Simulation summary

| Compound | Space group | Case | Method | Result | measured |
|---|---|---|---|---|---|
| stannite-type CuZn2InSe4 | - | - | r2SCAN meta-GGA | theoretical density 5.49 g/cc; E_compound − E_competing phases 5 meV/atom; E_coh per atom 3.12 eV atom⁻¹ | - |
| CaReF6 | R-3 | - | r2SCAN meta-GGA | theoretical density 4.28 g/cc; E_compound − E_competing phases -42 meV/atom; E_coh per atom 4.92 eV atom⁻¹ | - |
| calcium silicon nitride (CaSiN2) | I-42d | - | an optimally tuned hybrid | theoretical band gap 6.0 eV | CaSiN2 (Pbca): optical gap = 4.5 eV (at an unstated temperature, by diffuse reflectance) |
| K5Na3Pt4As8 | Pmm2 | start: r²SCAN | G0W0 from r2SCAN | lowest direct Eg^QP (G0W0 from r2SCAN) 0.74 eV; offset of the smallest direct gap above the band gap in G0W0 starting from r2SCAN 0.07 eV | - |